* ε-iron monosilicide: r²SCAN shear elastic modulus 135 GPa, Young's modulus (Y) 329 GPa [experimental value: shear modulus = 116.5 GPa (ultrasonic interferometry with synchrotron X-rays), Young's modulus = 310 GPa]
* ZnAlPSe in R3m, rhombohedral: HSE06 calculated Eg (direct) 3.16 eV